Computed values

[optB88-vdW] NiCoGeSi (space group P2₁/m, monoclinic), (001) slab, 5.9 Å thin film: electron work function = 4.43 eV
[r2SCAN+D3(BJ)] In (indium) (space group R3̄m, rhombohedral), (101̄1) slab, 8.6 Å thin film: electron work function = 3.99 eV; vs experiment: In (I4/mmm): work function 4.09 eV (polycrystal, photoelectric effect)
[optB88-vdW] ZnSb2 (space group Pa-3), (001) surface, 16.4 Å film: electron work function = 4.76 eV
[PBEsol] L12 Zn₃Ti, (111) slab, 11.1 Å thin film: electron work function = 3.93 eV
[PBE] L10 GaMn, (101) slab, 6.5 Å thin film: electron work function = 4.54 eV
[PBE] titanium niobium silicide (TiNbSi₂) (space group Immm, orthorhombic), (100) slab, 5.4 Å thin film: electron work function = 4.08 eV
[LDA] strontium palladium arsenide (SrPd₂As₂) (space group I4/mmm, tetragonal), (100) slab, 8.7 Å thin film: electron work function = 4.18 eV
[PW91] bcc iron (space group Im3̄m, cubic), (110) slab, 6.0 Å thin film: electron work function = 4.90 eV; vs experiment: work function 5.12 eV ((110) face)
[PBEsol] MnFe₂ intermetallic (space group P3̄m1, trigonal), (0001) slab, 7.1 Å thin film (remark: doubtful): electron work function = 4.23 eV
[LDA] ordered PtGe₀.₅Si₀.₅, slab model of the (100) surface, t_film ≈ 8 Å, surface ∥ parent {110}_tet, Sn replacing the outermost Ge: electron work function = 4.48 eV
[PBEsol] CaF2-type nickel disilicide, (110) slab, 7.7 Å thin film: electron work function = 4.70 eV; vs experiment: NiSi2 (Fm-3m): work function 5.03 eV
[PBE+SOC] AuBe (space group P213), (001) surface, 9.3 Å film: electron work function = 4.76 eV
[optB86b-vdW] AgSn2 (space group Fm-3m), (111) surface, 3.9 Å film: electron work function = 4.35 eV
[PBE] rock-salt zirconium nitride, (001) slab, 6.8 Å thin film: electron work function = 2.28 eV; vs experiment: ZrN (Fm-3m): work function 3.9 eV
[PBE] L10 NiFe (space group P4/mmm), (101) surface, 12.1 Å film: electron work function = 4.75 eV
[PBEsol] ScS (scandium monosulfide), slab model of the (110) surface, ~11 Å thick, outermost Sc replaced by Lu: electron work function = 3.10 eV
[PBEsol] rock-salt titanium carbide, (001) slab, 4.3 Å thin film: electron work function = 3.90 eV; vs experiment: work function 3.8 eV ((001) face, experiment quoted from Oshima et al.)
[PBE] MnCo₂Pd intermetallic (space group P4mm, tetragonal), (110) slab, 3.9 Å thin film: electron work function = 4.53 eV
[PBE] platinum nickel germanide (PtNiGe₂) (space group P2₁/m, monoclinic), (010) slab, 5.4 Å thin film: electron work function = 4.62 eV
[LDA] platinum nickel silicide (PtNiSi₂) (space group Pmn2₁, orthorhombic), (100) slab, 7.0 Å thin film: electron work function = 4.97 eV
[PBEsol] VMoN2 (space group P-3m1), (10-10) surface, 7.2 Å film: electron work function = 4.52 eV
[PBEsol] Cu₂Sb (dicopper antimonide) (space group P4/nmm, tetragonal), (100) slab, 5.9 Å thin film: electron work function = 4.62 eV
[r2SCAN+D3(BJ)] SnHfSe₂Te₂ (space group Pm, monoclinic), isolated sheet, number of layers: 2 (remark: doubtful): electron work function = 5.52 eV
[AM05] NbMo (space group Cmmm), (010) surface, 4.6 Å film: electron work function = 4.18 eV